Computed values

SCAN+rVV10 gives ZrTi2Ni3Si3 in P3m1 a m_h* (harmonic average over directions) of 1.014 m0. r2SCAN+D4 gives gallium nitride (GaN) in R3m, no. 160 ((0001) biaxial strain, ε = +1.6%) a volume of 11.5 Å³ per atom. Measurements on unstrained GaN (P63mc) find a volume of 11.52 Å³/atom (diffraction). PET-OMat-S (machine-learned potential) gives Sc₂NS in R3m, no. 160 a ΔE_f of -1.86 eV atom⁻¹. HSE06 predicts that indium gold antimonide (InAu₂Sb) in Pm, no. 6 (+1.5% uniaxial deformation along [010]) (remark: doubtful: it relaxed to a cell whose proportions differ from the given one's by over 8%) has a calculated band gap of 0.00 eV. HSE06 gives NiCuPb₂ intermetallic in P3̄m1, no. 164 a calculated band gap of 0.00 eV. GFN1-xTB (tight binding) predicts that In₄N₃As in Pm, no. 6 (at the lattice parameters of In₄N₃P) has a lowest ω_opt(Γ) (< 0 if imaginary) of 21.67 cm⁻¹. HSE06 gives indium gallium nitride (In₃GaN₄) in I4̄2m, no. 121 ((001) biaxial strain, ε = +3%) a calculated band gap of 0.76 eV. PBEsol gives NaB₂NbO₆ in R3̄, no. 148 a lowest ω_opt(Γ) (< 0 if imaginary) of 144.9 cm⁻¹, an ε_∞ (isotropic average) of 3.834, a mean long-wavelength refractive index of 1.958 and a birefringence (n_e − n_o) of -0.361. MS-B86bl gives Rb₂InBiIBr₅ in P1, no. 1 (remark: doubtful: it includes the strain energy of another functional's geometry) a ΔE_f of -1.10 eV atom⁻¹. HSE06 predicts that cadmium lanthanum oxide (CdLa₃O) in Pm3̄m, no. 221 has a ΔE_f of -1.36 eV atom⁻¹. HSE06 gives magnesium zinc oxide (MgZnO₂) in Pmmn, no. 59 (+1.5% (100) biaxial strain, out-of-plane dimension fixed) a calculated band gap of 4.01 eV. In the lab, MgZnO2 (alloy, P63mc) shows a band gap of 4.5 eV (film). PBEsol predicts that Ag₂B₂S₃Se in C2, no. 5 has an effective mass of electrons of 0.36 m0. MN12-SX predicts that VIrPb intermetallic in F4̄3m, no. 216 has a calculated band gap of 1.30 eV. PET-OMat-S (machine-learned potential) predicts that strontium hafnium cobalt arsenide (SrHfCoAs₂) in I4̄m2, no. 119 has an elastic constant C44 of 20.75 GPa, a Hill-averaged Poisson ratio of 0.326, a longitudinal acoustic velocity (polycrystalline average) of 3.669 km/s, a shear sound speed (polycrystalline) of 1.864 km/s and a Debye temperature derived from elastic moduli of 223.1 K. PBEsol predicts that silver copper indium telluride (AgCuIn₂Te₄) in I4̄2m, no. 121 (+2% (001) biaxial strain, out-of-plane dimension fixed) has a lowest ω_opt(Γ) (< 0 if imaginary) of 40.89 cm⁻¹. SG4 gives CaPtIn2 in Cmcm a ΔE_f of -0.69 eV atom⁻¹. PBEsol predicts that barium radium palladium oxide (Ba₃RaPd₂O₆) in C2, no. 5 has a maximum phonon frequency at Γ (simulation cell) of 602.5 cm⁻¹. HSE06 predicts that tungsten aluminum oxide (WAlO₄) in Cmmm, no. 65 (uniaxial strain ∥ [001]: -4.5%, transverse dimensions constant) has an average DOS within approximately ±0.2 eV of the Fermi level of 0.078 states/eV per atom, a strain energy per atom of 33.55 meV/atom and a uniaxial stress (tension positive) of -25.32 GPa. evGW@r2SCAN predicts that MgZn2O3 in I4/mmm has a calculated band gap of 4.42 eV. As measured, MgZn2O3 (alloy, P63mc) has a band gap of 3.99 eV (film, optical transmission). r2SCAN+rVV10 gives 3R-MoSe2 in R3m (+1.2% biaxial strain in the (0001) plane) a strain energy per atom of 4.002 meV/atom and a direction-averaged in-plane stress σ_ip (positive for tension) of 2.560 GPa. MACE-MPA-0 (machine-learned potential) gives ScPd2Zn3 in P4mm a shear modulus (VRH average) of 24.22 GPa, a Young's modulus (Voigt–Reuss–Hill average) of 66.40 GPa, an elastic constant C11 of 94.64 GPa, an elastic constant C12 of 88.20 GPa, an elastic constant C13 of 68.10 GPa and an elastic constant C33 of 132.7 GPa. MACE-MPA-0 (machine-learned potential) gives magnesium tin antimonide (Mg₄SnSb) in P4/mmm, no. 123 a shear modulus (VRH average) of 10.92 GPa, a Young's modulus (Voigt–Reuss–Hill average) of 30.04 GPa, an elastic constant C11 of 57.07 GPa, an elastic constant C12 of 32.18 GPa, an elastic constant C13 of 32.97 GPa and an elastic constant C33 of 52.54 GPa. PBEsol gives BeZnSi2P4 in I-4 a calculated band gap of 1.15 eV. mBEEF predicts that cesium rubidium bismuth fluoride (CsRb₂BiF₆) in R3, no. 146 has a volume of 23.4 Å³ per atom. HSE06 predicts that CrB-type ScSi in Cmcm, no. 63 has an average DOS within approximately ±0.2 eV of the Fermi level of 0.403 states/eV per atom and an average Fermi velocity of 5.722 10⁵ m/s. r²SCAN gives Cu₂Al₂SeSTe₂ in C2, no. 5 (remark: doubtful) an ε_∞ (isotropic average) of 7.619 and a mean long-wavelength refractive index of 2.760. HSE12s gives BaTa2Se6 in P-31m a bulk modulus B of 35 GPa. DD-r2SCANH gives GaAl4As5 in Imm2 a calculated band gap of 2.28 eV. LDA predicts that 3C-GaP has a volume of 20.1 Å³ per atom. Experimentally, it has a volume of 20.24 Å³/atom (diffraction). r2SCAN+rVV10 gives L21 VCo₂Al a volume of 11.6 Å³ per atom. PBEsol gives RbAuSeSO₈ in P1, no. 1 (remark: doubtful) a m_h* (harmonic average over directions) of 3.028 m0. PBEsol predicts that Cd₅SSeTe₃ in R3m, no. 160 (remark: without LO-TO splitting) has a top zone-centre optical mode of 268 cm⁻¹.